DFT results

Formula; Symmetry; System; Functional; Result; experiment
NiZrSe5; P-1, triclinic; -; r²SCAN+rVV10; net magnetization 0.00 μB per atom; -
Fr2CsScF6; Fm-3m, cubic; -; HSE06; computed Eg (direct) 8.10 eV; -
titanium(III) oxide (Ti2O3); C2/c, monoclinic; double counting: following, kelvin: 600; r²SCAN+DMFT at 600 K, paramagnetic; "Eg (DMFT, paramagnetic) 0.0 eV; largest long-time local moment (z component, paramagnetic DMFT) 0.31 Bohr magnetons; maximum instantaneous local moment along a single axis (DMFT) 1.32 Bohr magnetons"; Ti2O3 (corundum, R-3c): band gap = 0.2 eV (optical conductivity)
Tl4Ca3O9; Cm, monoclinic; -; DD-r²SCANH with spin-orbit coupling; smallest vertical gap relative to the band gap Eg, both from DD-r2SCANH 0.50 eV; -
Sr3YAs3; R3c, rhombohedral; non-spin-polarized; r²SCAN; volume per atom 28.5 Å³ per atom; -
CrMo2O6; Pnnm, orthorhombic; -; r²SCAN+U; ΔHf -2.11 eV/atom; -
Zr2VSi; P4/n; -; r²SCAN; "maximum magnetic moment on an individual atom 1.93 Bohr magnetons; μ_0M_s 0.00 T; magnitude of the spin polarisation P at the Fermi energy 0.00 %; energy by which FM order is favored over the best competing order -55 meV per magnetic atom"; -
YZn4Ge2; P6_3/mmc, hexagonal; -; r²SCAN; ΔHf -0.27 eV/atom; -